crystal, symmetry, system, lab value, functional, remark, result
TaMo3N4, R-3m, at 3 GPa, -, PBEsol, -, density of states within about 0.2 eV of the Fermi energy 0.651 states/eV per atom
marcasite-type RuAs2, Pnnm, +1.5% uniaxial strain along [010], "unstrained RuAs2 (Pnnm): optical gap = 0.8 eV (powder, 295 K, approximate, diffuse reflectance)", r2SCAN, -, calculated VBM–CBM gap 0.6 eV
CdBi2O6, P42/mnm, -, CdBi2O6 (P321): volume = 13.93 Å³/atom (diffraction), PBE, -, average volume per atom 15 Å3/atom
TaNb2N3, P21/m, -, -, PBEsol, -, average volume per atom 11 Å3/atom
Bi2TiAlO6, P4/mmm, -, -, PBEsol, -, formation energy per atom -2.1 eV atom⁻¹
Hg2SeTe, P3m1, -, -, PBE, without LO-TO splitting, highest phonon wavenumber at q = 0 (without LO–TO splitting) 148 1/cm
wurtzite GaAs, -, -, GaAs (F-43m): bulk modulus = 75.5 GPa, PBE, -, B_0 61 GPa
Ga5AlP6, Pm, +3% biaxial strain in the (001) plane, -, HSE06@PBE, -, calculated VBM–CBM gap 1.8 eV
V2O5, R-3m, -, "V2O5 (orthorhombic, Pmmn): density = 3.36 g/cm³", PBE, -, "calculated density 2.405 g/cm3; average distance from each atom to its closest neighbor 1.670 Å; lattice parameter along the a axis 5.805 Å; lattice parameter c 12.91 Å; ⟨d_NN⟩ (V site, 5-fold coordination) 2.092 Å"
LaRhGe3, I4mm, -1.2% biaxial strain in the (110) plane, -, MACE-MPA-0 (machine-learned potential), -, average volume per atom 20 Å3/atom
Cu3GaN, Pm-3m, -, -, PBEsol, without LO-TO splitting, highest phonon wavenumber at q = 0 (without LO–TO splitting) 520 1/cm
In3Ga2AlSb6, Cm, -, -, PBEsol, -, formation energy per atom -0.1 eV atom⁻¹
SnSSe, -, sheet, -, PBE, doubtful, E_vac − E_CBM 5.4 eV
HfZrN2, P-6m2, -, -, LDA+SOC, -, density of states within about 0.2 eV of the Fermi energy 0.260 states/eV per atom
SnGe2SeTe2, P3m1, -, -, HSE06, -, calculated direct band gap 0.767 eV
BaSrZr2O6, Fm-3m, -, -, HSE06@PBE, -, calculated VBM–CBM gap 5.1 eV
ZnCu2, I4/mmm, on the lattice of MgCu2, -, vdW-DF-C09, doubtful, ⟨v_F⟩ 11.36 10⁵ m/s
Y2InGaO6, P-6m2, +2% uniaxial strain along [11-20], -, MACE-MPA-0 (machine-learned potential), -, energy relative to the unstrained structure 2.300 meV per atom; σ_uniaxial (tensile > 0) 2.669 GPa
BP, P63mc, on the lattice of BAs, unstrained BP (F-43m): band gap = 2.0 eV (298 K), PBE+D3, -, calculated VBM–CBM gap 1.4 eV
ScAlN2, P3m1, on the lattice of InAlN2, -, PBEsol, -, "average distance from each atom to its closest neighbor 1.983 Å; ⟨d_NN⟩ (Sc site, 4-fold coordination) 2.088 Å"
InAuSb2, P3m1, -, -, PBE+SOC, -, density of states within about 0.2 eV of the Fermi energy 0.572 states/eV per atom; ⟨v_F⟩ 5.812 10⁵ m/s
KNO3, R3m, -, -, PBE, -, electron band mass 2.60 m_e
CoCrO4, -, 2D form, -, PBEsol, -, density of states within about 0.2 eV of the Fermi energy 0.589 states/eV per atom; spin polarisation near the Fermi level 95.44 %
GeSi3O8, C2/m, +1% biaxial strain in the (100) plane, -, revPBE+D3(BJ), -, electron band mass 0.42 m_e